## monoclinic MoO2 (space group P21/c)
HSE06 results
unit-cell edge length a: 5.530 Å
unit-cell edge length b: 4.850 Å
c: 5.619 Å
∠(a, c): 119.73 degrees
measured: a = 5.618, b = 4.867, c = 5.637 Å (monoclinic, powder XRD, on the paper's own axes)

## CDP (space group #11)
rVV10 results
polycrystalline shear modulus G: 11.7 GPa
polycrystalline Young's modulus E: 30.5 GPa
isotropic Poisson's ratio: 0.309
elastic tensor component C11: 87.2 GPa
elastic tensor component C12: 16.5 GPa
elastic tensor component C13: 11.6 GPa

## AlB2-type manganese diboride (space group #191)
BLYP results
unit-cell edge length a: 3.002 Å
c: 3.070 Å
measured: a = 3.007, c = 3.037 Å (AlB2 type)

## chalcopyrite CuGaSe2 (space group I-42d)
PET-MAD, Reuss's bound at 300 K, on a structure that the potential relaxed and DFT didn't results
K0: 61 GPa
measured: bulk modulus = 71 GPa (chalcopyrite)

## CsDyZnTe3 (space group #63), geometry optimized at the r²SCAN+rVV10 level
G0W0@PBE results
remark: 4f levels left out
calculated lowest direct bandgap: 2.48 eV
measured: band gap = 2.12 eV (approximate value)

## spinel disodium molybdate
PBEsol results
clamped-ion dielectric permittivity ε(∞): 2.94

## beryllium aluminium silicate (space group #192)
rev-vdW-DF2 results
elastic tensor component C33: 267 GPa
elastic tensor component C44: 60.2 GPa
elastic tensor component C66: 83.0 GPa
measured: C33 = 277.6 GPa (beryl, single crystal, 298 K), C44 = 65.3 GPa (beryl, single crystal, 298 K), C66 = 97.25 GPa (beryl)

## NaCl-type calcium monotelluride
B3LYP results
polycrystalline shear modulus G: 24.2 GPa
polycrystalline Young's modulus E: 59.4 GPa
isotropic Poisson's ratio: 0.227
elastic tensor component C11: 76.7 GPa
elastic tensor component C12: 16.1 GPa
elastic tensor component C13: 16.1 GPa